Simulation summary

Compound, Space group, Case, Theory, Remark, Result, experiment
Co4GeSi3, R3, -, SevenNet-0 (machine-learned potential), -, mean atomic volume 11.2 Å3/atom, -
Fe2Co3Cu3, P-4m2, -, PBEsol, -, DOS near E_F (about ±0.2 eV) 0.706 states/eV per atom; spin polarization ratio near the Fermi energy -53.80 %; largest local magnetic moment (spin contribution) 2.734 Bohr magnetons, -
Ti6CN5, P2/m, "biaxial ε_∥ = +1.6%, (001) plane", GFN1-xTB (tight binding), -, elastic strain energy 6.614 meV atom⁻¹; average in-plane stress (σ_xx + σ_yy)/2 (tensile > 0) 6.168 GPa, -
lonsdaleite elemental silicon, -, -, PBEsol, without LO-TO splitting, highest phonon wavenumber at q = 0 (without LO–TO splitting) 504 1/cm, "highest zone-centre phonon = 516 cm⁻¹ (4-layer polytype, powder, Raman at room temperature)"
ordered KCd0.5Hg0.5I3, P4/mmm, at 4.5 gigapascals, PBEsol, -, unit-cell edge length a 5.609 Å; lattice parameter c 11.26 Å; crystal density 5.402 g/cm³; mean distance to the closest neighbouring atom 3.023 Å; mean bond length between the I site and its 2 nearest neighbours 2.808 Å, -
GaAlO3, R-3, at 8 gigapascals, PBE0@PBE, -, calculated VBM–CBM gap 6.63 eV, "GaAlO3 (alloy, R-3c): band gap = 6.45 eV (film, XPS energy-loss onset)"
ordered AlAs0.75Sb0.25, Cm, -, LDA, -, B_0 69 GPa, -
"beta-antimony(III,V) oxide", -, uniaxial strain ε = -3% along [100], PBEsol, -, elastic strain energy 8.537 meV atom⁻¹; uniaxial stress (tension positive) -7.201 GPa, -
pyrochlore indium digermanate, -, "biaxial ε_∥ = -0.5%, (110) plane", PBEsol0, -, calculated lowest direct band-gap energy E_dir 3.797 eV, unstrained In2Ge2O7 (C2/m): band gap = 4.43 eV
HfPtSSe3, Pm, -, LDA, -, mean atomic volume 20.6 Å3/atom, -
cubic dimagnesium stannide, -, -, PBEsol, -, B_0 44 GPa, bulk modulus = 41 GPa
In2GeHfO7, Cm, -, PBE, without LO-TO splitting, highest phonon wavenumber at q = 0 (without LO–TO splitting) 915 1/cm, -
Rb2K3Cl5, C2/m, +2.4% biaxial strain in the (010) plane, HSE06, -, calculated lowest direct band-gap energy E_dir 6.358 eV, -
K2TaSbO6, P4/mmm, -, PBEsol, -, B_0 180 GPa, -
MgLi2, Fd-3m, +1% biaxial strain in the (001) plane, SevenNet-0 (machine-learned potential), -, mean atomic volume 19.9 Å3/atom, -
ordered In0.5Al0.5P0.5Sb0.5, R3m, -, PBE, -, DOS near E_F (about ±0.2 eV) 0.069 states/eV per atom, -